Task: estimate the PBE0 result for Pb7O4(BO3)Br3 (space group C2/c).
Answer: ΔHf -1.33 eV atom⁻¹

Q: What does r2SCAN give for argyrodite (Ag8GeS6)?
A: The ΔHf is -0.23 eV atom⁻¹.
As measured, it has a formation enthalpy of -288 kJ/mol (at 298 K, by electromotive force measurements).

Task: estimate the HSE06 result for K2O2 (space group Cmce).
Answer: ΔHf -1.03 eV atom⁻¹
In experiments on K2O2 (Cmce), the formation enthalpy is -495.8 kJ/mol (298 K).

Task: estimate the r2SCAN+D3 result for layered LiVO2 (space group R-3m).
Answer: ΔHf -2.59 eV atom⁻¹